Computed values

Crystal, Space group, Case, measured, Theory, Remark, Result
α-quartz SiO2, P3_221, (0001)-plane biaxial strain: +1%, "unstrained SiO2 (P3221): highest zone-centre phonon = 1157 cm⁻¹ (1.5 K, infrared reflectivity fit)", r²SCAN+D3(BJ)-ATM, without LO-TO splitting, ω_max(Γ) 1162 cm⁻¹
VMnO4, P2_1/c, -, -, PBE, -, "length of lattice vector a 5.360 Å; length of lattice vector b 4.544 Å; lattice parameter c 5.397 Å; calculated density 4.741 g/cm^3; mean nearest-neighbour distance 1.893 Å; ∠(a, c) of the conventional cell 115.2 degrees"
YLuSi2O7, C2, -, -, MACE-MPA-0 (machine-learned potential), without LO-TO splitting, ω_max(Γ) 1039 cm⁻¹
Ni5PtPd2, Cmmm, -, -, r2SCAN, -, magnetization M 0.63 μ_B/atom
GaSBr, -, nanosheet, -, r2SCAN, -, average electron effective mass 0.64 m₀
In2NSb, P-4m2, -, -, PET-MAD-S 1.6 (machine-learned potential), without LO-TO splitting, ω_max(Γ) 450 cm⁻¹
Cr2WTaP4, Amm2, -, -, r2SCAN, -, atomic volume 13.7 Å³ per atom
Ta2Se5, P2/m, -, -, PBE, -, "calculated density 6.239 g/cm^3; mean nearest-neighbour distance 2.517 Å; length of lattice vector a 5.166 Å; length of lattice vector b 5.007 Å; lattice parameter c 8.204 Å; ∠(a, c) of the conventional cell 108.3 degrees"